Simulation summary

formula & space group & system & experimental value & theory & remark & result \\
\hline
tetragonal RbK2OsO4 (rubidium potassium osmium oxide) & I-4m2 & - & - & r2SCAN+rVV10 & - & largest local magnetic moment (spin contribution) 0.471 μB \\
KMnCl$_3$ & P4/mbm & (1 0 0) face, thickness t = 6.9 Å & - & HSE03 & not the ground state & largest local magnetic moment (spin contribution) 4.568 μB \\
CuMoO$_4$-III & - & - & - & LDA & not the ground state & largest local magnetic moment (spin contribution) 0.000 μB \\
orthorhombic LuMnO$_3$ & - & - & ordered moment = 3.37 μB (for Mn, 8 K, neutron powder diffraction) & PBEsol & - & largest local magnetic moment (spin contribution) 3.375 μB \\
SrVSi$_2$O$_7$ & P2$_1$/m & - & - & PBEsol & doubtful: it relaxed to a cell whose proportions differ from the given one's by over 8% & largest local magnetic moment (spin contribution) 0.736 μB \\
double perovskite La$_2$CoPtO$_6$ & - & (0 1 0) face, thickness t = 8.7 Å & - & r²SCAN & - & largest local magnetic moment (spin contribution) 2.741 μB \\
Cs$_2$InCrI$_6$ & Fm-3m & - & - & HISS & not the ground state & largest local magnetic moment (spin contribution) 3.364 μB \\
CaMnF6 & Fm-3m & (001) surface, 8.1 Å film & - & PBEsol+U & - & largest local magnetic moment (spin contribution) 2.854 μB \\
monoclinic Mo3ReS7Te & Pm & - & - & HSE12s & - & largest local magnetic moment (spin contribution) 0.612 μB \\
MnHgC$_4$N$_4$S$_4$ & I-4 & - & - & mTASK & - & largest local magnetic moment (spin contribution) 4.556 μB \\
SrMnAsO$_6$ & P312 & - & - & HSE06 & - & largest local magnetic moment (spin contribution) 2.540 μB \\
CsEuS2 & R-3m & (11-20) surface, 4.1 Å film & - & PBEsol+SOC & - & largest local magnetic moment (spin contribution) 6.190 μB; largest single-atom μ$_{orb}$ (magnitude) 0.927 μB \\
YVO4 & I41/amd & W substituting for Y, 1 in 6 & - & MS-PBEl & - & largest local magnetic moment (spin contribution) 1.071 μB \\
MnI$_4$ & P-1 & - & - & LDA & doubtful: the moment doesn't fit the electron count, so bands are partly filled on this k-mesh & largest local magnetic moment (spin contribution) 3.142 μB \\
TlMnAsI$_6$ & P312 & - & - & PBEsol & - & largest local magnetic moment (spin contribution) 4.421 μB \\
columbite-type SnO$_2$ & - & point defect W$_{Sn}$, substitution level 1/8 & - & r2SCAN+D3(BJ) & doubtful: differences from other cells or methods may come from unequal k-meshes, smearings or other settings & largest local magnetic moment (spin contribution) 0.994 μB \\